Simulation summary

- Fr2RbNbTe4 (I-42m), (100) surface, 9.2 Å film: r2SCAN (remark: doubtful: the cells may differ in a second way, such as a distortion that only some of them made, so their differences needn't come from the stated change) theoretical E$_g$^dir 1.518 eV
- NaTl$_2$AlF$_6$(110) (Fm$\bar{3}$m), 8.8 Å thin film: HSEsol+SOC theoretical E$_g$^dir 5.039 eV
- KAg$_3$Te$_2$(110) (C2/m), 4.3 Å thin film: HSE06 theoretical E$_g$^dir 2.593 eV
- Cu$_2$HgSiSSe$_3$(010) (Cm), 12.0 Å thin film: HISS theoretical E$_g$^dir 1.985 eV
- SrPdTe(11$\bar{2}$0) (P$\bar{6}$m2), 9.2 Å thin film: HSE06 theoretical E$_g$^dir 1.287 eV
- Hg$_2$As$_3$Br(100) (C2/c), 8.0 Å thin film: HSE06 theoretical E$_g$^dir 2.270 eV
- Sc$_2$GeTe$_4$ (I$\bar{4}$m2): HSEsol theoretical E$_g$^dir 0.829 eV
- MgCd$_4$SeTe$_4$(010) (Cm), 4.5 Å thin film: HSE06 theoretical E$_g$^dir 2.898 eV
- HgBr$_2$ (P$\bar{3}$m1), isolated sheet, 4-layer stack: rev-vdW-DF2 theoretical E$_g$^dir 1.522 eV; vs observed: bulk HgBr2 (Cmc21): band gap = 3.3 eV
- PbTe$_2$(001) (Pa$\bar{3}$), 15.3 Å thin film: WC theoretical E$_g$^dir 0.576 eV
- SrTiN2 (P4/nmm), (100) surface, 5.8 Å film: PBEsol theoretical E$_g$^dir 1.416 eV; vs observed: bulk SrTiN2 (P4/nmm): band gap = 1.63 eV (polycrystal, optical absorption edge)
- AgCl(100) (P4$_2$/mnm), 14.1 Å thin film: PBEsol theoretical E$_g$^dir 1.005 eV; vs observed: bulk AgCl (Fm-3m): smallest direct gap = 5.15 eV
- HgGa$_4$Sb$_4$Te(11$\bar{2}$0) (R3m), 4.4 Å thin film: HSE06 theoretical E$_g$^dir 1.922 eV
- Rb$_2$CdCl$_2$Br$_2$(100) (I4/mmm), 10.4 Å thin film: HSE06 theoretical E$_g$^dir 4.293 eV
- AlB$_2$As$_3$(100) (I$\bar{4}$m2), 8.9 Å thin film: HSE06 (remark: doubtful: the gap is so narrow that the bands may be crossed or inverted) theoretical E$_g$^dir 0.833 eV
- Cu$_2$HfSe$_2$Te (C2/m): HSE06 theoretical E$_g$^dir 1.209 eV